Simulation summary

Formula  Space group  System  Theory  Remark  Computed lowest direct bandgap [eV]  measured
WMoTe4  Pmma  sheet, 3 layers  rev-vdW-DF2  -  0.952  -
ordered In0.5Ga0.5N (010) surface  Pmc21, no. 26  film thickness 11.7 Å  HSE06@PBE  -  1.429  In0.5Ga0.5N (alloy, wurtzite, P63mc): band gap = 1.75 eV (film, 295 K, optical absorption)
PbO (lead(II) oxide)  Pmn21, no. 31  freestanding sheet, 1L nanosheet  HSE06@PBE  -  3.209  bulk PbO (P4/nmm): smallest direct gap = 2.84 eV (300 K, optical absorption)
Ga2GeSiO7 (010) surface  Cm, no. 8  film thickness 12.4 Å  HSE06@PBE  -  4.667  -
hexagonal tungsten disilicide  P6422, no. 181  -  HSE06  -  1.171  -
Sn  P63/mmc  (0001) surface, 7.5 Å film, hydrogen-capped  PBE  -  0.193  bulk Sn (α, Fd-3m): band gap = 0.0 eV (300 K)
AlBN2  R3m  -  LDA  -  3.911  -
t-zirconia (100) surface  -  film thickness 5.4 Å  PBE  -  2.602  ZrO2 (tetragonal, P42/nmc): smallest direct gap = 5.87 eV (film, nanostructure, 5 nm layers in Al2O3 nanolaminate, Al2O3 absorption subtracted, optical transmission and reflection)
α-tin selenide  -  -  rev-vdW-DF2  -  0.692  smallest direct gap = 1.2 eV (orthorhombic, 300 K)
cubic boron nitride (110) surface  -  film thickness 6.4 Å  LDA  -  2.432  BN (hexagonal layered, P63/mmc): smallest direct gap = 6.36 eV (film, 300 K, photocurrent excitation spectroscopy)
SnO2  I-42d  (110) surface, 8.3 Å film  HSE06@PBE  -  3.122  bulk SnO2 (rutile, P42/mnm): band gap = 3.5 eV
AlTaO4 (aluminum tantalate)  I-4m2, no. 119  -  LDA  -  2.432  -
GeSb2Se4  R3m  -  rev-vdW-DF2  doubtful  0.430  -
LiBiBr4  C2/m  sheet, 2 layers  HSE06@PBE  -  3.522  -
ZrSnS4  P2/m, no. 10  freestanding sheet, layer count 2  HSE06  -  1.770  -
ordered AlTe0.5Se0.5  R3m, no. 160  freestanding sheet, layer count 2  PBE+D3(BJ)  -  1.770  -
PbZnSSe (10-10) surface  P63mc, no. 186  film thickness 6.8 Å  PBE  -  2.085  -
Si (silicon)  -  (001) slab, 9.5 Å slab, dangling bonds saturated with H  HSE06  -  1.987  bulk Si (diamond, Fd-3m): smallest direct gap = 3.45 eV (single crystal, onset of direct transitions)
BP (boron phosphide)  P63/mmc, no. 194  freestanding sheet, 1L nanosheet  rev-vdW-DF2  -  0.925  BP (F-43m): smallest direct gap = 4.25 eV (film, photo- and electroreflectance)
SnGe2Se2Te  P3m1, no. 156  -  optB88-vdW  -  0.493  -
ordered Sc0.6Al0.4N (100) surface  C2/m, no. 12  film thickness 13.9 Å  HSE06+D3(BJ)  -  2.433  -
matlockite PbFCl (100) surface  -  film thickness 10.0 Å  HSE06@PBE  -  4.610  bulk PbFCl (P4/nmm): optical gap = 4.59 eV (single crystal, transmission edge)
CdSbS2Cl (001) surface  Pnma, no. 62  film thickness 6.4 Å  LDA  -  1.005  -
BiSbI6  R3, no. 146  -  r²SCAN+D3(BJ)  -  2.412  -
Tl2O (thallium(I) oxide)  R-3m, no. 166  freestanding sheet, layer count 2  rev-vdW-DF2  -  0.902  -
YTaO4 (yttrium tantalate)  P21/c, no. 14  (010) slab, film thickness 9.9 Å  HSE06@PBE  -  5.501  bulk YTaO4 (C2/c): band gap = 5.0 eV (transmittance)
KF (potassium fluoride)  Fm-3m, no. 225  -  PBE  -  5.944  band gap = 10.8 eV
AlIn5N6 (10-10) surface  P31m, no. 157  film thickness 15.8 Å  HSE06@PBE  -  1.233  -
MgZnO2  Pmn21  -  HSE06@PBE  -  3.659  MgZnO2 (alloy, P63mc): band gap = 4.5 eV (film)
rutile HfO2  P42/mnm  (100) surface, 7.2 Å film  HSE06@PBE  -  5.842  bulk HfO2 (monoclinic, P21/c): smallest direct gap = 5.61 eV (powder, 300 K, diffuse reflectance)
PbPTe3  R-3, no. 148  freestanding sheet, 1L nanosheet  HSE06@PBE  -  1.788  -
SiGe  R-3m  (11-20) surface, 7.9 Å film, hydrogen-capped  LDA  -  1.111  -